Calculated properties

Calculations on Sr2ZrRuO6 (space group P4/mmm) (at 10 GPa) with DFT-PBE yield a calculated band gap of 0.00 eV. With DFT (LDA), we obtain for BiNO₂Sr (space group I4/mcm, No. 140) a calculated band gap of 0.00 eV. Calculations on a sheet of SeTeTi with DFT-r2SCAN yield a calculated band gap of 0.18 eV. With DFT-PBEsol, we obtain for SnSb2Se2Te2 (space group R-3m) a calculated band gap of 0.00 eV. With DFT-PBE, we obtain for BiO₂Tb₂ (space group I4/mmm, No. 139) (+1.5% (100) biaxial strain) a calculated band gap of 0.00 eV. With HSE06@PBE, we obtain for BiO₄Ta (space group Cmmm, No. 65) a calculated band gap of 3.11 eV. When BiO4Ta (P-1) is measured, the band gap is 3.06 eV (powder, UV-vis diffuse reflectance). Calculations on AgMo₃ (space group P2/m, No. 10) (uniaxial strain ε = +1.5% along [100]) with RPBE yield a calculated band gap of 0.00 eV. With DFT-PBEsol, we obtain for CoPdSi (space group Amm2, No. 38) a calculated band gap of 0.00 eV. With WC, we obtain for HfRuSi (space group F4̄3m, No. 216) (using the HfCoSi cell parameters) a calculated band gap of 0.00 eV. With HSE06@PBE, we obtain for GeN₈Si₅ (space group Pm, No. 6) (uniaxial strain ε = +3% along [100]) a calculated band gap of 5.41 eV. With GW (G₀W₀@PBE), we obtain for zincblende GeSi a calculated band gap of 1.07 eV. In experiments on Si0.5Ge0.5 (alloy, amorphous), the optical gap is 1.45 eV (film, hydrogenated a-Si,Ge:H, about 50 at.% Ge, glow discharge, Tauc plot). With HSE06@PBE, we obtain for BLaN₂ (space group P1̄, No. 2) (+3% (010) biaxial strain) a calculated band gap of 3.29 eV. Calculations on CdGe₂N₄Sn (space group Cm, No. 8) with DFT-PBEsol yield a calculated band gap of 0.21 eV. Calculations on Y3In5N8 (space group Cmm2) (-1.2% biaxial strain in the (001) plane) with HSE06@PBE yield a calculated band gap of 2.22 eV. With HSE06@PBE, we obtain for CdMgSSe (space group R3m, No. 160) (uniaxial strain ε = +1.2% along [0001]) a calculated band gap of 2.58 eV. With GW (G₀W₀@LDA), we obtain for AlInSb₂ (space group P4̄m2, No. 115) (uniaxial strain ε = +0.8% along [001]) a calculated band gap of 1.01 eV. Calculations on Al₂O₅Zr (space group Cmcm, No. 63) (+2% (001) biaxial strain) with HSE03 yield a calculated band gap of 6.11 eV. With GW (G₀W₀@PBE), we obtain for Al₂AsGa₄P₅ (space group Cm, No. 8) (under biaxial strain of +2% in the (001) plane, other dimensions fixed) a calculated band gap of 1.97 eV. With GW (G₀W₀@PBEsol), we obtain for AlSb (space group F4̄3m, No. 216) a calculated band gap of 1.71 eV. When AlSb (F-43m) is measured, the band gap is 1.58 eV (zincblende, 300 K). With DFT-PBE, we obtain for CoMo₂ (space group Fm3̄m, No. 225) (external pressure of 10 GPa) a calculated band gap of 0.00 eV. With HSE06@PBE, we obtain for a sheet of Cl₆GeHg a calculated band gap of 3.80 eV. Calculations on BaClGe₂Hf (space group Cc, No. 9) (uniaxial strain ε = -1.2% along [100]) with DFT-PBE yield a calculated band gap of 0.00 eV. Calculations on Mo₂NbS₃Se₃ (space group P3m1, No. 156) (under biaxial strain of +2.25% in the (0001) plane, other dimensions fixed) with PBE+D3(BJ) yield a calculated band gap of 0.00 eV. Calculations on CuTiS2 (space group R-3m) with DFT-PBEsol yield a calculated band gap of 0.00 eV.